{"formula": "LiMnO₁₂Re₃", "sg": "No. 1", "xc": "r²SCAN+U", "E_form [eV atom⁻¹]": -1.99}
{"formula": "Tm3ScO6", "sg": "R-3", "xc": "DFT-PBE", "crystallographic density D_x [g/cm^3]": 7.82, "energy relative to competing phases [meV/atom]": -2}
{"formula": "Mn2FeSbO6", "sg": "R3", "xc": "DFT-PBE", "largest atomic magnetic moment [μB]": 3.90, "μ_0M [T]": 0.51, "energy gain of the FM state over the most stable alternative spin configuration [meV per magnetic atom]": -265, "lab value": "Mn2FeSbO6 (ilmenite-type, Fe/Sb disordered, R-3): saturation moment per atom 0.435 μB (ceramic, 10 K, SQUID magnetometry)"}
{"formula": "B₂Mn₉Pt₈", "sg": "No. 65", "xc": "DFT-r2SCAN", "total magnetic moment per atom [μB per atom]": 0.00}